Calculated properties

TaS$_2$ (P2$_1$/c) by DFT-r2SCAN => electronic density of states near the Fermi level (within about 0.4 eV) 0.294 states/eV per atom
CCl$_2$F$_2$ (Fdd2), pressure: 4 GPa by B1WC => theoretical bandgap energy 7.30 eV
Co$_3$Cu$_2$Pd$_2$Ni (P$\bar{4}$m2) by DFT-PBEsol => volume 11.8 Å^3/atom
CaFeBi$_2$O$_6$ (R3) by DFT-PBEsol => reflectivity at 589 nm 24.38 %, refractive index at 589 nm 2.816, k at 589 nm 0.578, refractive index at 193 nm 1.702, k at 193 nm 1.936
UCo$_6$Ge$_6$ (P6/mmm) by MACE-MPA-0 (machine-learned potential) => volume 13.6 Å^3/atom
Fe4NiGa5 (P4/mmm) by DFT-r2SCAN => electronic density of states near the Fermi level (within about 0.2 eV) 0.808 states/eV per atom, spin polarization near E$_F$ -59.82 %, highest spin moment of any atom 2.300 μB
Cs$_2$K$_2$CdAsP (R$\bar{3}$m), R$\bar{3}$m ordering, 100% unlike pairs by MS1 (remark: doubtful: it includes the strain energy of another functional's geometry) => energy relative to the R3m ordering -0.096 meV per atom
BaTiP$_2$ (Cmcm) by MACE-MPA-0+D3(BJ) (machine-learned potential) => lowest optical phonon frequency at Γ (imaginary shown as negative) 39.09 cm^-1
CdGeP$_2$ (Amm2) by DFT-r2SCAN (remark: doubtful: it includes the strain energy of another functional's geometry) => energy relative to the I$\bar{4}$2d ordering 135.1 meV per atom
Ba$_2$SrRuO$_6$ (I4/m) by DFT-PBEsol => electronic density of states near the Fermi level (within about 0.2 eV) 0.542 states/eV per atom, spin polarization near E$_F$ 89.53 %, highest spin moment of any atom 1.237 μB
Ta$_2$Re$_2$S$_5$Te$_3$ (P3m1) by HSE06+D3(BJ) (remark: doubtful: it includes the strain energy of another functional's geometry) => heat of formation -0.61 eV/atom
Ti5FeZn4 (P4/mmm) by SevenNet-l3i5 (machine-learned potential) (remark: doubtful: it relaxed to a cell whose proportions differ from the given one's by over 8%) => heat of formation -0.30 eV/atom
Ba$_4$BiO$_6$ (R$\bar{3}$c) by BLYP (remark: doubtful: it includes the strain energy of another functional's geometry) => heat of formation -2.37 eV/atom
C$_4$H$_8$I$_4$Sn (P$\bar{4}$2$_1$c), pressure: 3 GPa by r2SCAN+D3(BJ) => ΔV/V -14.80 %
LiNbS$_2$ (P$\bar{6}$m2) by MS2 => volume 16.2 Å^3/atom [expt.: LiNbS2 (P63/mmc): volume 15.49 Å³/atom (diffraction)]
Sr2CuH6 (P-3m1) by DFT (LDA) (remark: doubtful: it includes the strain energy of another functional's geometry) => heat of formation -0.46 eV/atom
Al4As3Sb (P-4m2) by DFT-HSE06 => median optical excitation energy 5.017 eV
RhGa$_2$ (Fm$\bar{3}$m) by DFT-PBEsol => elastic stiffness coefficient c$_{44}$ 29.60 GPa, Hill-averaged Poisson ratio 0.416, speed of sound (longitudinal, polycrystalline) 4.527 km/s, isotropic aggregate V$_S$ 1.714 km/s, Θ$_D$ (elastic) 227.3 K
C12H16Cl2AgN4O2 (P-1) by rVV10 (remark: doubtful: a missing or small moment may come from starting with too little spin, or none) => theoretical bandgap energy 0.00 eV
Cu3CS4 (I-42m), -1% uniaxial strain along [001] by DFT-r2SCAN (remark: doubtful: the average over energy may be far from the value at the Fermi level itself, and can even change the other way) => electronic density of states near the Fermi level (within about 0.2 eV) 0.626 states/eV per atom
NbSe$_2$ (P6$_3$/mmc), +1.5% [1$\bar{1}$00] uniaxial strain by MVS => electronic density of states near the Fermi level (within about 0.4 eV) 0.604 states/eV per atom
BiZnPTe (R$\bar{3}$m), biaxial ε$_∥$ = -1%, (0001) plane by HSE06+D3 => cell length a 4.089 Å, cell parameter along the c axis 42.04 Å, crystal density 7.087 g cm⁻³, mean nearest-neighbor separation 2.719 Å, min. Bi–1NN distance 2.978 Å, distance from bismuth to the furthest atom in its first coordination sphere 3.060 Å
KTaO$_3$ (Cmmm) by DFT-PBEsol => G$_{Hill}$ 63.78 GPa, VRH-averaged elastic modulus E 166.4 GPa, structural energy difference relative to the Pm$\bar{3}$m form 40.78 meV per atom, Hill-averaged Poisson ratio 0.304, speed of sound (longitudinal, polycrystalline) 5.833 km/s [expt.: KTaO3 (Pm-3m): shear modulus 124 GPa, Young's modulus 316 GPa, Poisson's ratio 0.27]
YTi$_2$N$_3$ (I4/mmm), biaxial ε$_∥$ = -1%, (001) plane by DFT-r2SCAN => cell length a 3.160 Å, cell parameter along the c axis 13.38 Å, crystal density 5.631 g cm⁻³, mean nearest-neighbor separation 2.090 Å, min. Y–1NN distance 2.235 Å, distance from yttrium to the furthest atom in its first coordination sphere 2.356 Å